ordered Sn<sub>0.5</sub>Si<sub>0.5</sub>C (space group P-4m2, No. 115) | WC | theoretical band gap 1.07 eV
ordered Sn<sub>0.2</sub>Ge<sub>0.8</sub>Te (space group Cm, No. 8), (001) in-plane biaxial strain of +2.4% | PET-OMat-S (machine-learned potential) | volume 30.1 Å³ per atom
cubic perovskite lead metastannate | GW (G0W0 from PBE) | theoretical band gap 2.64 eV; vs measured: PbSnO3 (Fd-3m): band gap 2.8 eV (powder, UV-vis diffuse reflectance)
GeSiCSn (space group P3m1) | HSE06 hybrid DFT | theoretical band gap 0.00 eV
ZrSn<sub>2</sub>PtSe<sub>8</sub>, freestanding sheet, under an in-plane biaxial strain of +0.75% | PBE0@PBE | ionization energy 6.58 eV
2H-zinc selenide, biaxially strained by +1.5% in the (0001) plane, cell otherwise fixed | DFT (PBE) | theoretical smallest direct gap 1.142 eV; vs measured: unstrained ZnSe (wurtzite, P63mc): band gap 2.8 eV
MnZnS2 (space group Cm), -1.5% biaxial strain in the (010) plane | DFT (PBEsol) | longest distance from Mn to its first shell of neighbours 2.353 Å | strain normal to the (010) plane 1.454 %
ordered Si<sub>0.5</sub>Ge<sub>0.5</sub> (space group Ama2, No. 40) | DFT (PBEsol) (remark: without LO-TO splitting) | highest zone-center phonon 469 cm⁻¹; vs measured: Si0.5Ge0.5 (diamond-type random alloy, Fd-3m): highest zone-centre phonon 490 cm⁻¹ (film, 300 K, Raman scattering)
Na2TiMoO6 (space group R3), +3% biaxial strain in the (0001) plane | DFT (PBEsol) | strain normal to the (0001) plane -1.579 %
KScTi<sub>2</sub>O<sub>6</sub> (space group Amm2, No. 38) | DFT (PBEsol) (remark: doubtful) | electron effective mass 1.82 electron masses
platinum | DFT (PBE) | elastic constant C44 71.85 GPa; vs measured: C44 76.5 GPa (fcc)
lead indium niobate (space group Pmm2, No. 25) | HSE06 hybrid DFT | theoretical smallest direct gap 3.577 eV
Ag<sub>8</sub>Cu<sub>7</sub>Al (space group P3m1, No. 156) | DFT (PBE) | volume 15.3 Å³ per atom
Sn<sub>5</sub>Ge<sub>2</sub>Si<sub>5</sub> (space group Pmm2, No. 25) | DFT (PBEsol) | lattice constant a 4.170 Å | lattice constant b 4.199 Å | lattice constant c 17.87 Å | density 4.666 g/cm³ | mean distance to the nearest neighbour 2.527 Å
K<sub>2</sub>NaNiAs<sub>2</sub> (space group Ibam, No. 72) | DFT (PBE) | volume 26.9 Å³ per atom
HfSnGe4Si2O16 (space group C2/m), +3% shear strain between [001] and [010] | HSE06@PBE | theoretical band gap 4.02 eV
VTaNbC<sub>3</sub> (space group I4mm, No. 107) | LAK | density of states within about 0.2 eV of the Fermi level 0.397 states/eV per atom
moganite (silica) | mBJ | theoretical smallest direct gap 8.426 eV; vs measured: SiO2 (P42/mnm): optical gap 8.75 eV (single crystal, 290 K, optical absorption threshold)
Al<sub>4</sub>In<sub>7</sub>GaN<sub>12</sub> (space group P3m1, No. 156) | DFT (PBEsol) | hole mass (harmonic mean over directions) 0.213 m_e
TaMoW<sub>2</sub> (space group Pmmm, No. 47) | optB88-vdW | density of states within about 0.2 eV of the Fermi level 0.425 states/eV per atom | mean Fermi velocity 7.471 10⁵ m/s
SnSi<sub>2</sub> (space group P-3m1, No. 164) | DFT-LDA | volume 23.3 Å³ per atom
Sc<sub>2</sub>GaAlO<sub>6</sub> (space group P-6m2, No. 187) | DFT (PBE) | theoretical band gap 3.30 eV
CsCl-type cesium iodide | GW (G0W0 from PBEsol) | theoretical smallest direct gap 5.997 eV; vs measured: band gap 6.1 eV (300 K, Tl-activated scintillator)
Ru<sub>2</sub>Ni (space group P4/nmm, No. 129) | MACE-MPA-0 (machine-learned potential) | bulk modulus 273 GPa